DFT results

Co5PtAl6 [Cmmm]
functional: r²SCAN
m(Pt): -0.04 μ_B

FeCo2Al4 [I4/mmm]
functional: r²SCAN
m(Fe): -1.49 μ_B
m(Co): 0.87 μ_B

CsNaPuF6 [P-31c]
functional: r2SCAN+U
m(Pu): 3.50 μ_B

Na3SrEu2Sb3 [Amm2]
functional: r2SCAN+rVV10
m(Eu): 6.94 μ_B

FeRh2O6 [P-31m]
functional: r2SCAN+U
m(Fe): 3.95 μ_B
m(Rh): -0.58 μ_B
m(O): -0.13 μ_B

WFe3 [P4/mmm]
functional: r²SCAN
m(W): -0.32 μ_B

Nb2CoSi2 [Immm]
functional: r²SCAN
m(Co): 0.41 μ_B

CuSeO4 [C2/c]
functional: r2SCAN+U
m(Cu): 0.72 μ_B
measured: CuSeO4 (Pnma): ordered moment = 0.9 μB (for Cu, give or take 0.1, at 7.2 K, by neutron diffraction, on a powder)

NiCoSb2S2 [P21]
functional: r²SCAN
m(Ni): 0.53 μ_B
m(Co): 0.64 μ_B

K4ScPu3O8 [R-3m]
functional: r²SCAN
m(Pu): 4.36 μ_B

CaNbNi10 [Pmmm]
functional: r²SCAN
m(Ca): -0.04 μ_B
m(Nb): -0.15 μ_B

Ba10Ag4Au [R-3m]
functional: r²SCAN
m(Au): 0.05 μ_B

CrNi6Pd [P4/mmm]
functional: r²SCAN
m(Pd): 0.24 μ_B

K3Ce2VS6 [C2/m]
functional: r2SCAN+rVV10
m(Ce): 0.69 μ_B
m(V): 2.30 μ_B

LaCo4Sb12 [Im-3]
functional: r²SCAN
m(La): 0.19 μ_B
m(Co): 0.74 μ_B

C26H18Br2Cl2CuN4O6S2 [P-1]
functional: r2SCAN+rVV10
m(Cu): 0.62 μ_B

CaMg30TiO32 [P4/mmm]
functional: r2SCAN+U
m(Ti): 1.33 μ_B

La2MnCu3Ge4 [P-4m2]
functional: r²SCAN
m(La): 0.04 μ_B
m(Mn): 3.82 μ_B

Co2Pd8Pt [C2/m]
functional: r²SCAN
m(Co): 2.34 μ_B
m(Pt): 0.28 μ_B

Ag3MnF6 [P21/c]
functional: r2SCAN+U
m(Mn): 3.33 μ_B

Ba2NiPd [R3m]
functional: r2SCAN+rVV10
m(Ni): 0.31 μ_B
m(Pd): 0.07 μ_B

KAgCrBr6 [P312]
functional: r2SCAN+U+rVV10
m(Ag): -0.28 μ_B
m(Cr): 2.90 μ_B
m(Br): -0.12 μ_B

Rb3Sc2PuSe6 [C2/m]
functional: r2SCAN+rVV10
m(Pu): 4.80 μ_B

HfCrSi [P-62m]
functional: r²SCAN
m(Hf): -0.23 μ_B
m(Cr): 2.14 μ_B